First-principles data

With DFT (PBE), we obtain for W2MoO9 (Cmmm, #65) (under uniaxial strain of +1.5% in the [001] direction) an atomic volume of 14.2 Å3/atom. With MACE-MPA-0 (machine-learned potential), we obtain for Sr2RuTaO6 (P4/mmm, #123) an atomic volume of 13.3 Å3/atom. Experimentally, Ga2Cu (P4/mmm) has a volume of 15.59 Å³/atom (diffraction). With RPBE, we obtain for Ga2Cu (P4/mmm, #123) an atomic volume of 17.8 Å3/atom. Calculations on BaSrZr2O6 (P4/mmm, #123) with DFT (r2SCAN) yield an atomic volume of 14.6 Å3/atom. Calculations on Ta3WC4 (C2/c, #15) with DFT-LDA yield an atomic volume of 10.7 Å3/atom. With PBE+D3, we obtain for Al4SbAs2P (P-42m, #111) an atomic volume of 24.1 Å3/atom. With SevenNet-l3i5 (machine-learned potential), we obtain for Ga7N2As5 (R3m, #160) an atomic volume of 20.0 Å3/atom. Calculations on Hf3SnO8 (I-42m) with DFT (PBE) yield an atomic volume of 11.4 Å3/atom.